Simulation summary

HSE predicts that the (100) surface of θ-Al2O3 [C2/m] (17.4 Å film) has a valence band maximum below the vacuum level of 8.13 eV.

GGA-PBE gives monoclinic HfO₂ (010) [P2₁/c] (5.2 Å film) a valence band maximum below the vacuum level of 3.90 eV.

GGA-PBEsol gives a sheet of Mo₃S₄SeTe [Cm] (2 layers) (remark: doubtful) a valence band maximum below the vacuum level of 4.78 eV.

LDA+U predicts that MgV₂O₆ (110) [C2/m] (9.8 Å film) has a valence band maximum below the vacuum level of 7.51 eV.

rSCAN gives the (110) surface of zinc-blende GaP [F-43m] (17.5 Å film) a valence band maximum below the vacuum level of 5.64 eV. When it is measured, the ionisation energy is 5.95 eV ((110) face).

PBE+D3(BJ) predicts that the (110) surface of cubic BAs [F-43m] (6.8 Å film) has a valence band maximum below the vacuum level of 5.24 eV.

HSEsol predicts that the (010) surface of B3SbAs2 [Imm2] (15.7 Å film) has a valence band maximum below the vacuum level of 5.19 eV.

WC gives ordered In₀.₄Ga₀.₆Sb (100) [Imm2] (4.4 Å film) a valence band maximum below the vacuum level of 4.74 eV.

PBE+D3(BJ) gives a sheet of Hf₂TiS₆ [C2/m] (2 layers) a valence band maximum below the vacuum level of 6.13 eV.

GGA-PBE gives β-Ge₃N₄ (0001) [P6₃/m] (6.2 Å film) a valence band maximum below the vacuum level of 6.21 eV.

GGA-PBEsol predicts that In₂Ga₂AlP₅ (112̄0) [R3m] (4.0 Å film) has a valence band maximum below the vacuum level of 5.61 eV.

PBE0@PBE gives ordered AlAs₀.₅Sb₀.₅ (112̄0) [R3m] (8.5 Å film) a valence band maximum below the vacuum level of 5.74 eV.

HSE03 predicts that a (001) film of CsI (about 8 Å thick, with Tl for the outermost Cs) has a valence band maximum below the vacuum level of 6.25 eV.

GGA-PBEsol gives TiO₂ (001) [Pnma] (4.5 Å film) a valence band maximum below the vacuum level of 6.43 eV. Experimentally, TiO2 (P42/mnm) has an ionisation energy of 7.36 eV (single crystal, (001) face, photoelectron spectroscopy).

LDA gives CsSbO₂ (001) [C2/c] (4.7 Å film) a valence band maximum below the vacuum level of 4.66 eV.

r²SCAN predicts that Ga₂Al₂SbAs₃ (112̄0) [R3m] (8.3 Å film) has a valence band maximum below the vacuum level of 5.25 eV.

GGA-PBE gives beta-Si₃N₄ (0001) [P6₃/m] (5.9 Å film) a valence band maximum below the vacuum level of 6.14 eV.

GGA-PBE predicts that a neutral Ge monovacancy in a sheet of GeSe₂ (36-atom cell) has a valence band maximum below the vacuum level of 5.14 eV.

HSE06@PBE predicts that a sheet of SnPtS₄ [P2/m] (1 layer) has a valence band maximum below the vacuum level of 6.69 eV.

PW91 gives In₂GaP₃ (100) [Imm2] (4.0 Å film) a valence band maximum below the vacuum level of 5.35 eV.

HSE06@PBE predicts that ordered Ga₀.₇₅Al₀.₂₅As (010) [Cm] (8.2 Å film) has a valence band maximum below the vacuum level of 5.44 eV.

PBEsol+D3 predicts that a sheet of tetradymite-type Sb₂SeTe₂ (2 layers) has a valence band maximum below the vacuum level of 4.63 eV.

r²SCAN+rVV10 predicts that a sheet of rhombohedral BN (2 layers) (remark: doubtful) has a valence band maximum below the vacuum level of 6.10 eV.

r²SCAN predicts that RbSrCO₃F (112̄0) [P6̄m2] (10.5 Å film) has a valence band maximum below the vacuum level of 5.53 eV.